Simulation summary

lanthanum yttrium copper oxide (La15YCu16O48) [Cm, no. 8]
functional: r2SCAN+U
total magnetic moment per atom: 0.00 Bohr magnetons per atom

calcium hafnium oxide (CaHf7O15) [P1, no. 1]
functional: an estimate of Ce³⁺'s light (r2SCAN+U ΔSCF and a learned potential's force constants, scaled to measurement)
estimated Ce³⁺ 5d→4f emission energy: 2.22 eV

thortveitite (Sc2Si2O7)
functional: r2SCAN+U
ρ_calc: 3.39 g cm⁻³
signed distance to the hull of all other phases (positive above): -31 meV/atom
experimental value: density 3.3 g/cm³ (thortveitite)

Rb2GeTe5 [I4/mcm, no. 140]
functional: DFT (r2SCAN)
enthalpy of formation: -0.59 eV/atom

(2-1-13) Pd4Sb3Te5 surface [R3, no. 146]
functional: r2SCAN+rVV10
E_surf: 0.70 J m⁻²

holmium telluride (Ho2Te5) [Cmcm, no. 63]
functional: r2SCAN+D4
remark: 4f moments left out
total magnetic moment per atom: 0.00 Bohr magnetons per atom

BeGeAsP [Cc, no. 9]
functional: the study of doping limits (r2SCAN+rVV10, against HSE06's band edges)
upper limit of the Fermi level under n-type doping, measured down from the CBM: 0.08 eV
p-type doping limit above the VBM: -0.31 eV

lanthanum tin oxide (La6SnO12) [P-1, no. 2]
functional: DFT (r2SCAN)
ρ_calc: 6.13 g cm⁻³
atomization energy per atom: 6.37 eV/atom

zinc beryllium sulfide (Zn4BeS5) [I-4, no. 82]
functional: r2SCAN+rVV10
calculated bandgap energy: 3.24 eV

B2 ZrZn
functional: DFT (LDA)
G: 51 GPa
tensile modulus: 134 GPa

barium indium oxide (Ba3In2O6) [I4/mmm, no. 139]
functional: DD-r2SCANH with spin-orbit coupling
calculated bandgap energy: 3.01 eV
experimental value: band gap 2.8 eV (tetragonal, powder)

titanium tin carbide (Ti3SnC4) [Pm-3m, no. 221]
functional: DFT (r2SCAN)
volume per atom: 10.9 Å³ per atom

(10-11) intermetallic Ba2Mg15Al2 surface [R-3m, no. 166]
functional: DFT (r2SCAN)
adsorption energy of intact H2 (r²SCAN): -0.07 eV

BiVO4 [Pbcn], (010) surface, against: water
functional: DFT (r2SCAN)
ionization potential (semilocal DFT): 7.64 eV
EA (semi-local DFT): 4.85 eV

(211) Cd2SnSiAs4 surface [I-4, no. 82]
functional: r2SCAN+rVV10
E_surf: 0.79 J m⁻²

Ag2CdGeS4 [Pmn21]
functional: DFT (r2SCAN)
formation energy of the most stable exchange antisite pair: 0.20 eV

Ba8SnGe7O24 [P1]
functional: hybrid DFT (HSE06)
total magnetic moment per atom: 0.00 Bohr magnetons per atom

(11-20) intermetallic Ti3NbAl2 surface [P-3m1, no. 164]
functional: DFT (r2SCAN)
remark: on (11−20), N next to Nb and Ti, H to Ti
r2SCAN E_act for NH3_ads dissociation: 0.55 eV
energy of the NH3 dissociation transition state with the r2SCAN functional: -0.453 eV

(10-17) Sc2ON surface [R-3m, no. 166]
functional: r2SCAN+rVV10
E_surf: 1.83 J m⁻²

rubidium silver niobium selenide (Rb2AgNbSe4) [Fddd, no. 70], hydrogen in an interstitial position
functional: the study of a defect (r2SCAN+rVV10, against HSE06's band edges)
defect formation energy at mid-gap under the most favorable growth conditions: 1.99 eV

(11-2) intermetallic Ta5Co surface [C2/m, no. 12]
functional: DFT (r2SCAN)
WF: 4.66 eV

intermetallic Y3Ni6Zn5 [Immm, no. 71]
functional: r2SCANh
volume per atom: 15.5 Å³ per atom

hafnium oxide (HfO2) [Pbcn, no. 60], (010) surface
functional: DFT (r2SCAN)
E_surf: 1.50 J m⁻²

copper cadmium aluminum telluride (CuCdAlTe3) [C222_1, no. 20], (310) surface, against: InP
functional: HSE06, as a correction to r2SCAN+rVV10
ionization energy (HSE06): 5.42 eV
electron affinity χ calculated with HSE06: 3.51 eV

Mg5Ag3 [I4/mcm]
functional: DFT-PBEsol
enthalpy of formation: -0.19 eV/atom

potassium sodium gold phosphide (K3Na2AuP2) [P6_3/mmc, no. 194]
functional: the study of doping limits (r2SCAN+rVV10, against HSE06's band edges)
upper limit of the Fermi level under n-type doping, measured down from the CBM: 0.483 eV
p-type doping limit above the VBM: 0.14 eV

Cu2CdGeTe3Se [Cm], interstitial Cu
functional: the study of a defect (r2SCAN+rVV10, against HSE06's band edges)
defect formation energy at mid-gap under the most favorable growth conditions: 1.06 eV
interstitial formation energy at mid-gap (elemental reference): 0.93 eV

Bi2MgTe4 [R-3m]
functional: hybrid DFT (HSE06)
calculated minimum vertical gap between the valence and conduction bands: 1.19 eV
calculated band gap including spin-orbit coupling: 0.13 eV

lithium cadmium indium sulfide (LiCd2InS4) [I-42m, no. 121], neutral sulfur vacancy
functional: hybrid DFT (HSE06)
change in total cell magnetization due to one vacancy: 0.00 μB

Cu2MgGeSe2S2 [C2, no. 5]
functional: hybrid DFT (HSE06)
calculated minimum vertical gap between the valence and conduction bands: 1.62 eV
calculated band gap including spin-orbit coupling: 1.58 eV

InPO4 [Pnma, no. 62]
functional: hybrid DFT (HSE06)
calculated minimum vertical gap between the valence and conduction bands: 5.05 eV
calculated band gap including spin-orbit coupling: 4.88 eV
ρ_calc: 4.64 g cm⁻³
signed distance to the hull of all other phases (positive above): -47 meV/atom
experimental value: InPO4 (orthorhombic, Cmcm): band gap 4.5 eV, density 4.9 g/cm³ (298 K)

samarium palladium antimonide (SmPdSb2) [P4/nmm, no. 129]
functional: DFT (r2SCAN)
volume per atom: 24.2 Å³ per atom